DFT results

Task: estimate the HSE06 result for the RbCl2(100) surface in I4/mmm (11.2 Å slab).
Answer: calculated Eg^dir 3.437 eV

Q: What does HSEsol give for a sheet of P in P-3m1 (2 layers)?
A: The calculated Eg^dir is 2.484 eV.
Experimentally, P (puckered black phosphorus monolayer, Cmce) has a band gap of 2.2 eV (monolayer).

Task: estimate the HISS result for a sheet of Sc2O2ClBr in Pmm2 (3L).
Answer: calculated Eg^dir 5.528 eV and hole effective mass mh* harmonically averaged over directions 1.014 mₑ

Task: estimate the HSE06 result for a sheet of Ge8S3Se3Te2 in Cm (layer number N = 1).
Answer: calculated Eg^dir 1.715 eV

Task: estimate the HISS+SOC result for LiLuS2 in I41/amd.
Answer: calculated Eg^dir 3.372 eV and hole effective mass mh* harmonically averaged over directions 0.510 mₑ

Task: estimate the HISS result for the (11-20) surface of Rb2KAt3 in P-3m1 (10.4 Å film).
Answer: calculated Eg^dir 3.971 eV

Task: estimate the HSE06 result for the Pb2SnS2Te(11-20) surface in P-3m1 (8.5 Å slab).
Answer: calculated Eg^dir 1.800 eV

Task: estimate the HSE12 result for the (100) surface of Ga4AlP4As in I-4m2 (7.8 Å film).
Answer: calculated Eg^dir 2.615 eV

Q: What does HSE06+D3 give for a sheet of PtS2Cl2 in C2/m (4L)?
A: The calculated Eg^dir is 1.390 eV.

Q: What does LDA give for a sheet of ThOHCl in R-3m (2L)?
A: The calculated Eg^dir is 3.853 eV.

Q: What does sX-LDA give for the (100) surface of monoclinic HfO2 in P21/c (10.0 Å film)?
A: The calculated Eg^dir is 4.863 eV.
Experimentally, bulk HfO2 (monoclinic, P21/c) has a smallest direct gap of 5.61 eV (powder, 300 K, diffuse reflectance).

Q: What does PBEsol+SOC give for the CeCo2Ge2(100) surface in I4/mmm (4.0 Å slab) (remark: doubtful: the gap is so narrow that the bands may be crossed or inverted)?
A: The calculated Eg^dir is 0.360 eV.

Q: What does HSE06 give for ZnAlAsSe in R3m?
A: The calculated Eg^dir is 2.383 eV.

Q: What does HSEsol give for Li2TeF6 in P-31m?
A: The calculated Eg^dir is 5.515 eV and the hole effective mass mh* harmonically averaged over directions is 1.337 mₑ.

Q: What does GW (G0W0@r2SCAN) give for Rb2PdH2 in I4/mmm?
A: The calculated Eg^dir is 2.167 eV.

Task: estimate the WC result for the K2CdGeSe4(100) surface in I-42m (11.9 Å slab).
Answer: calculated Eg^dir 2.001 eV

Q: What does HSE06 give for the GaAl4AsSb4(11-20) surface in R3m (8.6 Å slab)?
A: The calculated Eg^dir is 1.760 eV.

Task: estimate the HSE06 result for MgCdHg2Te4 in R3m.
Answer: calculated Eg^dir 0.699 eV

Q: What does rev-vdW-DF2 give for a sheet of Janus SnSSe in P3m1 (5 layers)?
A: The calculated Eg^dir is 0.589 eV.

Task: estimate the PBEsol+D3(BJ) result for the Sn2GeSi(110) surface in I-42d (H-terminated 8.6 Å slab).
Answer: calculated Eg^dir 1.117 eV

Q: What does HISS give for In4GaAs4Sb in Cm?
A: The calculated Eg^dir is 0.531 eV.

Q: What does HSE06 give for the Ca2CdSbBi(100) surface in Cmc21 (4.7 Å slab)?
A: The calculated Eg^dir is 1.179 eV.

Task: estimate the sX-LDA result for the Sr2Au2PAs(11-20) surface in P-6m2 (4.4 Å slab).
Answer: calculated Eg^dir 1.138 eV

Task: estimate the HSE06 result for the Mg2Cd2S3Te(11-20) surface in P3m1 (10.5 Å slab).
Answer: calculated Eg^dir 2.312 eV

Task: estimate the HSE03 result for the Sc4STe5(010) surface in C2/m (7.8 Å slab).
Answer: calculated Eg^dir 0.663 eV

Task: estimate the GGA-PBEsol result for the MgZn4S4Se(100) surface in Imm2 (3.9 Å slab).
Answer: calculated Eg^dir 2.619 eV

Q: What does HSE06 give for the NbO2(010) surface in P-1 (8.6 Å slab) (remark: doubtful)?
A: The calculated Eg^dir is 0.841 eV.

Task: estimate the r²SCAN result for the MgC2(100) surface in P42/mnm (15.7 Å slab).
Answer: calculated Eg^dir 2.840 eV

Q: What does GGA-PBEsol give for the Pb2SSe(101) surface in P4/nmm (12.3 Å slab)?
A: The calculated Eg^dir is 0.688 eV.
When bulk PbS0.5Se0.5 (alloy, Fm-3m) is measured, the band gap is 0.33 eV (300 K).

Q: What does HSE06 give for the Rb2PoCl6(101) surface in I4/m (6.0 Å slab)?
A: The calculated Eg^dir is 4.675 eV.

Q: What does HSE06 give for the SrCaHgP2(110) surface in Cmc21 (12.3 Å slab)?
A: The calculated Eg^dir is 1.321 eV.

Q: What does r2SCAN+rVV10 give for a sheet of Mo2STe3 in C2/m (layer number N = 1)?
A: The calculated Eg^dir is 1.236 eV.